## orthorhombic MgS (magnesium sulfide) [Pmmn, orthorhombic], constrained to the MgSe lattice
HSE06 hybrid DFT results
theoretical band gap: 3.90 eV

## monoclinic Ag2Ga2SeSTe2 [C2, monoclinic], +0.5% (001) biaxial strain
evGW0@r2SCAN results
theoretical smallest direct gap: 1.416 eV

## trigonal Ba3Zr2PbO9 [P-3m1, trigonal]
r2SCAN meta-GGA results
remark: without LO-TO splitting
highest zone-center phonon frequency: 774 cm-1

## monoclinic GaAlO3 [P2_1/m, monoclinic]
optB88-vdW results
theoretical band gap: 3.09 eV
measured: GaAlO3 (alloy, R-3c): band gap = 6.45 eV (film, XPS energy-loss onset)

## PbMg4S3Se2 [C2/m]
DFT-LDA results
remark: doubtful: it includes the strain energy of another functional's geometry
formation energy: -1.18 eV/atom

## ScRhZn3Cd [R3m]
r2SCAN meta-GGA results
mean electron effective mass: 1.03 m_e

## tetragonal LaPtSn2Si [I4mm, tetragonal]
HSE06 hybrid DFT results
bulk modulus: 95 GPa

## Zn4SSe3 [P-43m]
r2SCAN meta-GGA results
lattice constant a: 5.596 Å
density: 5.027 g/cm³
mean distance to the nearest neighbour: 2.391 Å
shortest distance from S to its first shell of neighbours: 2.358 Å
longest distance from S to its first shell of neighbours: 2.358 Å

## tetragonal CsAgZnTe2 [I-4m2, tetragonal]
r2SCAN meta-GGA results
remark: doubtful
mean electronic relative permittivity: 6.500
long-wavelength refractive index (mean over directions): 2.550

## chalcopyrite zinc tin phosphide [I-42d, tetragonal], +1% (001) biaxial strain
DFT (PBEsol) results
volume: 22.5 Å³/atom

## rhombohedral Ba2AuSi [R3m, rhombohedral]
PET-OMAD-S (machine-learned potential) results
formation energy: -0.55 eV/atom

## monoclinic Gd3CsNa2S6 [C2/m, monoclinic]
B3PW91 results
net magnetic moment: 1.75 μB/atom

## Al3GaO4 [P1], -2.4% uniaxial strain along [001]
DFT (PBEsol) results
remark: without LO-TO splitting
highest zone-center phonon frequency: 749 cm-1

## trigonal RbNaZn2Bi2 [P-3m1, trigonal]
PET-OMat-S (machine-learned potential) results
shear modulus (Hill average): 14.33 GPa
Young's modulus (Hill average): 34.88 GPa
elastic constant C11: 67.51 GPa
elastic constant C12: 18.55 GPa
elastic constant C13: 6.42 GPa
elastic constant C33: 20.87 GPa

## rhombohedral PdNi2Ge4 [R-3m, rhombohedral], +1.5% (0001) biaxial strain
r2SCAN meta-GGA results
remark: without LO-TO splitting
highest zone-center phonon frequency: 266 cm-1

## tetragonal Mg2YPd2 [I4/mmm, tetragonal]
r2SCAN meta-GGA results
density of states within about 0.2 eV of the Fermi level: 0.481 states/eV per atom